Calculated properties

L12 ScPt3 (space group Pm-3m) was studied in PBE, where its length of lattice vector a equals 4.006 Å. In experiments on ScPt3 (Pm-3m), a = 3.958 Å (ordered Cu3Au type).
Within RPBE, La4Cu6MnS10 (space group No. 2) is found to have a length of lattice vector a of 6.718 Å, a lattice parameter b of 7.385 Å, a lattice parameter c of 8.949 Å, an interaxial angle alpha of 83.48 °, a unit-cell angle β of 74.39 ° and a lattice angle γ of 89.59 °.
Within rev-vdW-DF2, C15 ScAl2 (space group No. 227) is found to have a length of lattice vector a of 7.554 Å. When it is measured, a = 7.58 Å (Cu2Mg type).
Within LAK, wurtzite-derived Zn2PN3 is found to have a length of lattice vector a of 9.430 Å, a lattice parameter b of 5.511 Å and a lattice parameter c of 4.965 Å. In the lab, it shows a = 9.378, b = 5.477, c = 4.924 Å (powder X-ray diffraction, on the paper's own axes).
Within vdW-DF3-opt2, CsCl-type IrAl is found to have a length of lattice vector a of 3.001 Å. As measured, IrAl (Pm-3m) has a = 2.983 Å (CsCl type).
Within revPBE, perovskite lanthanum rhodium oxide is found to have a length of lattice vector a of 5.885 Å, a lattice parameter b of 7.974 Å and a lattice parameter c of 5.552 Å. Experimentally, it has a = 3.94 Å (perovskite type, on the paper's own axes).
Within optB88-vdW, kamiokite (Fe2Mo3O8) is found to have a length of lattice vector a of 5.811 Å and a lattice parameter c of 9.871 Å. In the lab, it shows a = 5.78, c = 10.061 Å (hexagonal polar, 275 K, neutron powder diffraction).
kesterite-type CZGeSe was studied in PBE+D3, where its length of lattice vector a equals 5.584 Å and its lattice parameter c equals 11.099 Å. In experiments on it, a = 5.61 Å (X-ray diffraction).
sodium ferrite (NaFeO2) (space group No. 33) was studied in r2SCAN, where its length of lattice vector a equals 5.669 Å, its lattice parameter b equals 7.066 Å and its lattice parameter c equals 5.370 Å. In the lab, it shows a = 5.672, b = 7.136, c = 5.377 Å (diffraction, on the paper's own axes).
disilver dimolybdate (Ag2Mo2O7) (space group No. 2) was studied in HSE06+D3, where its length of lattice vector a equals 6.025 Å, its lattice parameter b equals 7.528 Å, its lattice parameter c equals 7.637 Å, its interaxial angle alpha equals 110.98 °, its unit-cell angle β equals 92.78 ° and its lattice angle γ equals 113.25 °. In experiments on it, a = 6.091, b = 7.459, c = 7.667 Å (single crystal, 150 K, single-crystal XRD, on the paper's own axes).
Cs2HgSn3Se8 (space group No. 19) was studied in PBE, where its length of lattice vector a equals 8.173 Å, its lattice parameter b equals 13.633 Å and its lattice parameter c equals 18.989 Å. Experimentally, Cs2HgSn3Se8 (P212121) has a = 7.92, b = 12.666, c = 18.538 Å (293 K, diffraction, on the paper's own axes).
zero-dimensional perovskite tetracesium lead hexabromide was studied in HSE06, where its length of lattice vector a equals 13.979 Å and its lattice parameter c equals 17.482 Å. Measurements on Cs4PbBr6 (R-3c) find a = 13.719, c = 17.308 Å (trigonal zero-dimensional halide, powder, 298 K, hexagonal setting, synchrotron XRD).
Within r2SCAN+rVV10, cochromite (cobalt(II) chromite) is found to have a length of lattice vector a of 8.292 Å. Experimentally, it has a = 8.34 Å (H1_1 (spinel type), diffraction).
Within HSE06, potassium hydride (KH) (space group No. 225) is found to have a length of lattice vector a of 5.675 Å. In the lab, it shows a = 5.7 Å (B1).
Within HSE06, caesium tin iodide (CsSnI3) (space group No. 62) (remark: it relaxed far from the starting structure) is found to have a length of lattice vector a of 8.793 Å, a lattice parameter b of 12.373 Å and a lattice parameter c of 8.828 Å. As measured, CsSnI3 (Pnma) has a = 10.35, b = 4.763, c = 17.684 Å (300 K, diffraction, on the paper's own axes).
orthorhombic perovskite scandium orthoaluminate was studied in r2SCANh, where its length of lattice vector a equals 5.212 Å, its lattice parameter b equals 7.193 Å and its lattice parameter c equals 4.917 Å. Measurements on it find a = 5.231, b = 7.2, c = 4.936 Å (293 K, diffraction, on the paper's own axes).
iridium trisilicide (IrSi3) (space group No. 186) was studied in revPBE+D3, where its length of lattice vector a equals 4.709 Å and its lattice parameter c equals 6.139 Å. In the lab, IrSi3 (P63mc) shows a = 4.35, c = 6.63 Å (hexagonal).
Within r2SCAN, α-beryllium dihydride (space group No. 72) is found to have a length of lattice vector a of 4.102 Å, a lattice parameter b of 8.953 Å and a lattice parameter c of 7.635 Å. As measured, it has a = 4.16, b = 9.082, c = 7.707 Å (diffraction, on the paper's own axes).
Within r2SCAN, 1T-palladium ditelluride is found to have a length of lattice vector a of 4.086 Å and a lattice parameter c of 5.202 Å. Experimentally, it has a = 4.037, c = 5.132 Å (merenskyite).
Within vdW-DF3-opt2, Heusler Ni2TiSn is found to have a length of lattice vector a of 6.076 Å. In experiments on it, a = 6.09 Å (L2_1).
strontium gallium sulfide (SrGa2S4) (space group No. 70) was studied in PBE, where its length of lattice vector a equals 12.350 Å, its lattice parameter b equals 20.758 Å and its lattice parameter c equals 21.215 Å. When SrGa2S4 (Fddd) is measured, a = 12.222, b = 20.501, c = 20.843 Å (orthorhombic layered, single crystal, 293 K, Fddd setting, single-crystal XRD, on the paper's own axes).
Within r2SCAN+D4, CrB-type scandium monosilicide is found to have a length of lattice vector a of 3.977 Å, a lattice parameter b of 9.860 Å and a lattice parameter c of 3.653 Å. Experiment gives ScSi (Cmcm) a = 3.988, b = 9.882, c = 3.659 Å (powder, experimental cell quoted from ICSD 42946, on the paper's own axes).
Within r2SCAN, cadmium iron oxide spinel ferrite is found to have a length of lattice vector a of 8.706 Å. Measurements on it find a = 8.69 Å (cF56).
Within revPBE, dithallium trioxide (Tl2O3) (space group No. 206) is found to have a length of lattice vector a of 10.848 Å. Experiment gives it a = 10.539 Å (powder, 295 K, X-ray diffraction).